Computed values

Formula & Symmetry & System & Method & Remark & Result & measured \\
\hline
CrGaB$_{2}$O$_{6}$ & R$\bar{3}$ & Zn-on-B substitution, substitution level 1/8 & DD-r²SCANH & - & calculated widest DOS gap near the Fermi level E$_{F}$ 4.145 eV; calculated energy of the lowest unoccupied state relative to the highest occupied state 0.000 eV; total spin magnetic moment of the cell 11 μB; largest atomic spin magnetic moment 2.902 μB & - \\
cubic calcium metasilicate perovskite & Pm$\bar{3}$m & cobalt substituting for calcium (Co$_{Ca}$), 25% Co-doped & HSE06 & doubtful: the cell's symmetry or starting geometry may have kept it from a lower structure & calculated widest DOS gap near the Fermi level E$_{F}$ 3.882 eV; calculated energy of the lowest unoccupied state relative to the highest occupied state 3.882 eV; largest atomic spin magnetic moment 2.817 μB & - \\
monoclinic niobium pentoxide & C2/m & yttrium substituting for niobium (Y$_{Nb}$), site fraction 1/8 & LC-ωPBE & - & calculated widest DOS gap near the Fermi level E$_{F}$ 10.27 eV; calculated energy of the lowest unoccupied state relative to the highest occupied state 10.27 eV & undoped Nb2O5 (phase not stated): band gap 3.4 eV (approximate) \\
orthorhombic ReCl$_{2}$Br$_{2}$ & Immm & - & HISS & - & calculated widest DOS gap near the Fermi level E$_{F}$ 2.799 eV; calculated energy of the lowest unoccupied state relative to the highest occupied state 2.799 eV; largest atomic spin magnetic moment 1.583 μB & - \\
La2NiRuO6 & P21/c & Fe substituting for Ni, 1 in 4 & PBE0 & doubtful: the run may have ended in a false, metastable or unconverged electronic or spin state & calculated widest DOS gap near the Fermi level E$_{F}$ 0.513 eV & - \\
monoclinic Na$_{4}$FeO$_{3}$ & Cc & - & HSE06 & - & calculated widest DOS gap near the Fermi level E$_{F}$ 1.744 eV; calculated energy of the lowest unoccupied state relative to the highest occupied state 1.744 eV; largest atomic spin magnetic moment 3.396 μB & - \\
triclinic ordered Cd$_{0.75}$Hg$_{0.25}$Se$_{0.25}$Te$_{0.75}$ & P1 & - & r2SCAN & - & calculated widest DOS gap near the Fermi level E$_{F}$ 0.408 eV; calculated energy of the lowest unoccupied state relative to the highest occupied state 0.408 eV & - \\
orthorhombic Ba$_{3}$SiCl$_{2}$ & Immm & neutral chlorine-site vacancy (V$_{Cl}$), supercell size: 30 atoms & HSE06 & - & calculated widest DOS gap near the Fermi level E$_{F}$ 0.210 eV; calculated energy of the lowest unoccupied state relative to the highest occupied state 0.210 eV; total spin magnetic moment of the cell 1 μB; largest atomic spin magnetic moment 0.029 μB & - \\
wurtzite-derived Mg$_{2}$PN$_{3}$ & - & - & rSCAN & - & calculated widest DOS gap near the Fermi level E$_{F}$ 4.349 eV; calculated energy of the lowest unoccupied state relative to the highest occupied state 4.349 eV & band gap 5.0 eV (powder, diffuse reflectance) \\
ScSe$_{2}$ & - & neutral selenium-site vacancy (V$_{Se}$) (3-fold site) in a sheet, supercell size: 36 atoms & LDA & - & calculated widest DOS gap near the Fermi level E$_{F}$ 1.489 eV; calculated energy of the lowest unoccupied state relative to the highest occupied state 1.489 eV & - \\
InGaN2 & Pm & Zn substituting for Ga (site 2 of 3), 1 in 6 & PBEsol+D3(BJ) & - & calculated widest DOS gap near the Fermi level E$_{F}$ 0.313 eV; calculated energy of the lowest unoccupied state relative to the highest occupied state 0.000 eV & In0.5Ga0.5N (alloy, wurtzite, P63mc): band gap 1.75 eV (film, 295 K, optical absorption) \\
2H delafossite copper aluminum oxide & - & cobalt substituting for aluminum (Co$_{Al}$), site fraction 1/8 & HISS & - & calculated widest DOS gap near the Fermi level E$_{F}$ 3.452 eV; calculated energy of the lowest unoccupied state relative to the highest occupied state 3.452 eV & - \\
Bi2Sb2STe5 & Cm & neutral S-on-Sb antisite (site 2 of 2), 30-atom cell & HSE06+D3(BJ) & doubtful: the moment doesn't fit the electron count, so bands are partly filled on this k-mesh & calculated widest DOS gap near the Fermi level E$_{F}$ 0.476 eV; calculated energy of the lowest unoccupied state relative to the highest occupied state 0.000 eV; total spin magnetic moment of the cell 0.500 μB; largest atomic spin magnetic moment 0.118 μB & - \\
triclinic Pb$_{2}$Ti$_{3}$O$_{8}$ & P$\bar{1}$ & - & HSE06 & - & calculated widest DOS gap near the Fermi level E$_{F}$ 3.146 eV; calculated energy of the lowest unoccupied state relative to the highest occupied state 3.146 eV & - \\
Cs2PtCl2Br2 & Pmm2 & neutral Cl vacancy, 28-atom cell & HSE06 & - & calculated widest DOS gap near the Fermi level E$_{F}$ 2.195 eV; calculated energy of the lowest unoccupied state relative to the highest occupied state 2.195 eV; total spin magnetic moment of the cell 1 μB; largest atomic spin magnetic moment 0.552 μB & - \\
tetragonal CaAu$_{2}$O$_{4}$ & I4$_{1}$/a & sulfur substituting for oxygen (S$_{O}$), site fraction 1/16 & PBEsol & - & calculated widest DOS gap near the Fermi level E$_{F}$ 1.507 eV; calculated energy of the lowest unoccupied state relative to the highest occupied state 1.507 eV & - \\